## Ir3O8Ti in No. 12, at 10 GPa
DFT (PBEsol) results
volume: 10 Å³/atom

## BC8 Sn, +2% uniaxial strain along [001], other dimensions held
DFT (PBEsol) results
theoretical band gap: 0.0 eV
experimental value: unstrained Sn (α (gray tin)): band gap = 0.0 eV

## N4Si3 in No. 220, on the lattice of Ge3N4
HSE06@PBE results
theoretical smallest direct gap: 4.000 eV
experimental value: unstrained N4Si3 (γ, spinel, Fd-3m): band gap = 5.05 eV (direct)

## CdMgTe2 in No. 156, -1.6% biaxial strain in the (0001) plane
GLLB-SC results
mean electron effective mass: 0.15 m_e

## O2Si in No. 180, +1.5% biaxial strain in the (10-10) plane
DFT (PBE) results
theoretical smallest direct gap: 6.105 eV
experimental value: unstrained O2Si (P42/mnm): optical gap = 8.75 eV (single crystal, 290 K, optical absorption threshold)

## Ca3OSn in No. 221, on the lattice of Sr3SnO
DFT (PBEsol) results
bulk modulus: 23 GPa

## In2Li2SSe3 in No. 5
MACE-MPA-0 (machine-learned potential) results
remark: without LO-TO splitting
highest zone-center phonon frequency: 342 cm-1

## CaMgP4V2 in No. 123
WC results
density of states within about 0.2 eV of the Fermi level: 0.779 states/eV per atom
spin polarisation near the Fermi level: 68.84 %
largest spin moment on one atom: 1.066 μB

## rutile O2Ru, at 6 GPa
DFT (PBEsol) results
remark: without LO-TO splitting
highest zone-center phonon frequency: 747 cm-1
experimental value: O2Ru (rutile, P42/mnm) at ambient pressure: highest zone-centre phonon = 716 cm⁻¹ (single crystal, B2g, highest of Raman-active modes only, Raman scattering)

## Al2As5In5P2 in No. 160, +2% uniaxial strain along [0001]
MACE-MPA-0 (machine-learned potential) results
volume: 27 Å³/atom

## PtGe3Se2Te2 in C2/m
DFT (PBEsol) results
density of states within about 0.2 eV of the Fermi level: 0.435 states/eV per atom

## 2H-CSi, -1% uniaxial strain along [1-100]
DFT (PBE) results
energy relative to the unstrained cell: 1.573 meV/atom
uniaxial stress, positive in tension: -4.760 GPa

## B2GeO6Pb in No. 148, -1.5% biaxial strain in the (0001) plane
HSE06@PBE results
theoretical band gap: 5.2 eV

## NaAg3Li4S4 in P-43m
HSE06@PBE results
theoretical smallest direct gap: 2.102 eV

## GeSiO4 in Cmmm, +3% biaxial strain in the (001) plane
PBE+D3 results
energy relative to the unstrained cell: 17.52 meV/atom
mean in-plane stress, positive in tension: 9.755 GPa

## As3Ga4P in No. 8, -3% biaxial strain in the (001) plane
GW (G0W0 from PBE) results
theoretical band gap: 1.4 eV
experimental value: As3Ga4P (alloy, F-43m): band gap = 1.72 eV (film, photoluminescence)

## CuO in No. 131, -4.5% biaxial strain in the (001) plane
DFT (PBEsol) results
density of states within about 0.2 eV of the Fermi level: 0.577 states/eV per atom
mean Fermi velocity: 2.898 10⁵ m/s

## CdGe2ZnO4 in P4mm, at 3 GPa
rev-vdW-DF2 results
lattice constant a: 3.890 Å
lattice constant c: 14.19 Å
density: 5.987 g/cm³
mean distance to the nearest neighbour: 2.107 Å

## AlIn2O6Y in No. 146
DFT (PBE) results
mean electron effective mass: 0.31 m_e

## GeMgO4Zn2 in No. 8
MACE-MPA-0 (machine-learned potential) results
bulk modulus: 87 GPa

## epsilon-Fe, +0.75% biaxial strain in the (10-10) plane
DFT (PBE) results
remark: doubtful
lowest optical phonon at the zone centre (negative if imaginary): 228.4 cm⁻¹

## PtSiW in No. 62
MACE-MPA-0 (machine-learned potential) results
remark: doubtful: it relaxed to a cell whose proportions differ from the given one's by over 8%; without LO-TO splitting
highest zone-center phonon frequency: 396 cm-1

## rocksalt SeSr, at 4 GPa
r2SCAN meta-GGA results
melting point: 3152 K
experimental value: SeSr (Fm-3m) at ambient pressure: melting point = 1873 K (phase diagram)

## Ag2S in No. 63, -1.5% uniaxial strain along [100]
DFT (PBEsol) results
longest distance from Ag to its first shell of neighbours: 2.622 Å
mean transverse strain: 1.489 %

## Hg5SSe2Te2 in R3m
DFT (PBEsol) results
remark: doubtful
shear modulus (Hill average): 11.52 GPa
Young's modulus (Hill average): 31.97 GPa
elastic constant C11: 65.69 GPa
elastic constant C12: 42.70 GPa
elastic constant C13: 33.26 GPa
elastic constant C33: 78.16 GPa

## AlInN2 in No. 156
DFT-LDA results
volume: 13 Å³/atom

## ErSi2 in No. 191
r²SCAN+D4 results
remark: doubtful
density of states within about 0.2 eV of the Fermi level: 1.277 states/eV per atom
mean Fermi velocity: 3.035 10⁵ m/s

## AlAs3InSb in No. 44
DFT (PBE) results
theoretical band gap: 0.0 eV

## As2Ga3Sb in No. 156
r2SCAN meta-GGA results
lattice constant a: 4.123 Å
lattice constant c: 20.20 Å
density: 5.370 g/cm³
mean distance to the nearest neighbour: 2.491 Å

## wurtzite BeS in P63mc
MACE-MPA-0 (machine-learned potential) results
formation energy: -1.1 eV/atom
experimental value: BeS (F-43m): formation enthalpy = -233 kJ/mol (298 K, thermochemical tables)

## zincblende HgSe, +1.2% biaxial strain in the (111) plane
DFT (PBEsol) results
lowest optical phonon at the zone centre (negative if imaginary): 123.1 cm⁻¹

## AlC2GaZr4 in No. 187
SevenNet-0 (machine-learned potential) results
remark: without LO-TO splitting
highest zone-center phonon frequency: 499 cm-1